Simulation summary

Q: What does r2SCAN+rVV10 give for CuBaLi3Te3 [Pmm2]?
A: The volume is 25.0 Å³/atom.

Task: estimate the r2SCANh result for HfNa2S3 [C2/c].
Answer: volume 20.7 Å³/atom

Task: estimate the r2SCAN+rVV10 result for Bi4Ag2PdLa2 [P21/m].
Answer: volume 26.6 Å³/atom

Task: estimate the r2SCAN result for NaMgAs [P4/nmm].
Answer: volume 22.9 Å³/atom
As measured, it has a volume of 23.18 Å³/atom (diffraction).

Q: What does r2SCAN+rVV10 give for RuAg3Cl6 [P63/m]?
A: The volume is 21.4 Å³/atom.

Q: What does r2SCAN give for NaSmUO5 [P21/c]?
A: The volume is 15.2 Å³/atom.

Task: estimate the r2SCAN+U result for HgCuO2 [I41/a].
Answer: volume 12.8 Å³/atom

Q: What does r2SCAN give for Ta2InN2 [Amm2]?
A: The volume is 13.7 Å³/atom.

Q: What does r2SCAN+U give for MnPoO3 [R-3]?
A: The volume is 14.8 Å³/atom.

Q: What does r2SCAN give for Zr3Cu5 [C2] (no spin)?
A: The volume is 15.9 Å³/atom.

Task: estimate the r2SCAN result for CrFeMnCoN4 [I-4].
Answer: volume 10.7 Å³/atom

Q: What does r2SCAN give for MgAu2GeS4 [P-42c]?
A: The volume is 29.5 Å³/atom.

Task: estimate the r2SCAN+rVV10 result for AcAs [Pm-3m].
Answer: volume 28.6 Å³/atom

Task: estimate the r2SCAN+rVV10 result for LaYNi2Te5 [P2/m].
Answer: volume 29.1 Å³/atom

Q: What does r2SCAN give for HfMo2O6 [P21/c]?
A: The volume is 11.5 Å³/atom.

Q: What does r2SCAN give for TiGaYO5 [Pbam]?
A: The volume is 11.3 Å³/atom.